| crystal | symmetry | case | measured | method | remark | result |
|---|---|---|---|---|---|---|
| Ag3BiSe4 | Fmm2 | - | - | MACE-MPA-0 (machine-learned potential) | - | atomic volume 28.9 Å³/atom |
| MgNiSn2O6 | R3 | no spin | - | PBEsol+U | - | total energy minus that of the run with ferromagnetic starting moments 2494 meV per Ni atom |
| CoAgCu3 | R3m | -1% biaxial strain in the (0001) plane | - | BEEF-vdW | - | density of states within about 0.2 eV of the Fermi energy 0.542 states/eV per atom; spin polarization near the Fermi level -45.66 %; maximum atom-resolved spin moment 1.720 μB; ΔE vs. the undeformed cell 2.320 meV/atom; ⟨σ_∥⟩ (tension positive) -2.755 GPa |
| CoSb2-type IrN2 | - | +1% [010] uniaxial strain, lateral dimensions fixed | - | MS1 | - | calculated minimum direct band gap 1.096 eV |
| tetragonal Au4Sn | I4/m, tetragonal | - | - | BEEF-vdW | - | atomic volume 19.9 Å³/atom |
| orthorhombic Pd2B | Pnnm, orthorhombic | uniaxial strain ε = -0.8% along [010] | - | SCAN+rVV10 | - | density of states within about 0.2 eV of the Fermi energy 0.262 states/eV per atom |
| tetragonal ordered Al0.6Ga0.4N | I-4m2, tetragonal | - | - | SevenNet-l3i5 (machine-learned potential) | - | atomic volume 11.1 Å³/atom |
| tetragonal Fe6AlSi | P4/mmm, tetragonal | - | - | PBEsol | - | atomic volume 11.3 Å³/atom |
| rhombohedral Zr2V2C3 | R3m, rhombohedral | - | - | r2SCAN | - | atomic volume 12.3 Å³/atom |
| orthorhombic PbAl2SnO6 | Amm2, orthorhombic | - | - | vdW-DF-cx | - | atomic volume 11.3 Å³/atom |
| rhombohedral BaNiCu2 | R-3m, rhombohedral | - | - | LDA | doubtful: it includes the strain energy of another functional's geometry | E_form 0.04 eV per atom |
| rhombohedral ThBi | R-3m, rhombohedral | - | - | WC | - | density of states within about 0.4 eV of the Fermi energy 1.127 states/eV per atom |
| monoclinic BaO4 | C2/c, monoclinic | - | - | OFR2 | doubtful: the average over energy may be far from the value at the Fermi level itself, and can even change the other way | density of states within about 0.2 eV of the Fermi energy 1.158 states/eV per atom |
| Sc3S | Cmcm | +3% uniaxial strain along [010] | - | PBEsol | - | density of states within about 0.2 eV of the Fermi energy 0.945 states/eV per atom; ΔE vs. the undeformed cell 4.019 meV/atom; uniaxial normal stress (compression negative) 2.293 GPa |
| monoclinic ordered HfSe1.25S0.75 | Pm, monoclinic | Pm-ordered, unlike-pair fraction 50% | - | RS-DDH | - | calculated energy gap 1.12 eV |
| rhombohedral LaAlO3 | R-3c, rhombohedral | - | - | r2SCAN | - | harmonic average of the effective mass of holes over crystal directions 1.626 m_e |
| tetragonal TiRhCu2 | I4/mmm, tetragonal | - | - | BLYP | - | E_form -0.39 eV per atom |
| cubic NbMoRuCo | F-43m, cubic | - | - | PBEsol | - | atomic volume 14.0 Å³/atom |
| triclinic V2MoSe6 | P-1, triclinic | P-1 ordering | - | r²SCAN+D3(BJ) | - | atomic volume 20.2 Å³/atom |
| LiNi2IO6 | R3 | - | - | PET-OMat-S (machine-learned potential) | - | polycrystalline shear modulus in the Voigt-Reuss-Hill approximation 56.11 GPa; isotropic Young's modulus in the Voigt–Reuss–Hill (VRH) scheme 141.9 GPa; elastic constant C11 209.6 GPa; elastic constant C12 79.53 GPa; elastic constant C13 41.51 GPa; elastic constant C33 170.7 GPa |
| tetragonal Sc4BSb2 | I4/mmm, tetragonal | - | - | SevenNet-0 (machine-learned potential) | - | lowest zone-center optical phonon frequency (negative if imaginary) 69.76 cm⁻¹ |
| hexagonal Ni3N | - | - | - | r2SCAN | - | density of states within about 0.2 eV of the Fermi energy 0.569 states/eV per atom; polycrystalline shear modulus in the Voigt-Reuss-Hill approximation 80.11 GPa; isotropic Young's modulus in the Voigt–Reuss–Hill (VRH) scheme 214.5 GPa; elastic constant C11 318.9 GPa; elastic constant C12 171.8 GPa; elastic constant C13 175.6 GPa |
| orthorhombic In2O3 | Cmc2_1, orthorhombic | - | In2O3 (R-3c): volume 12.61 Å³/atom (diffraction) | HSE06 | - | atomic volume 19.6 Å³/atom |
| trigonal HfSn2SSe5 | P3m1, trigonal | uniaxial strain ε = -0.75% along [1-100] | - | B1WC | - | calculated energy gap 1.39 eV |
| orthorhombic AgC2N3 | Cmcm, orthorhombic | uniaxial strain ε = +2% along [001] | - | r2SCAN | - | calculated minimum direct band gap 3.562 eV |
| monoclinic CsBiF4 | C2, monoclinic | - | - | PET-MAD-S 1.6 (machine-learned potential) | - | E_form -2.76 eV per atom |
| Cs2Ca2PAs | P4mm | - | - | r2SCAN | - | compression modulus 23 GPa |
| orthorhombic PtPd2Al | Fmmm, orthorhombic | uniaxial strain ε = +1% along [100] | - | MACE-MPA-0 (machine-learned potential) | - | atomic volume 15.2 Å³/atom |
| monoclinic S | C2/c, monoclinic | at a pressure of 3 GPa | - | rev-vdW-DF2 | - | calculated minimum direct band gap 0.992 eV |
| monoclinic Ta5Ru | C2/m, monoclinic | - | - | MACE-MPA-0 (machine-learned potential) | without LO-TO splitting | highest-frequency Γ mode without LO–TO splitting 184 cm⁻¹ |
| orthorhombic ordered MgSe0.125Te0.875 | Pmm2, orthorhombic | uniaxial strain ε = +4.5% along [010] | - | SCAN | - | atomic volume 32.9 Å³/atom |
| tetragonal AgAuGaBO4 | I-4, tetragonal | - | - | MS1 | doubtful: it includes the strain energy of another functional's geometry | E_form -1.14 eV per atom |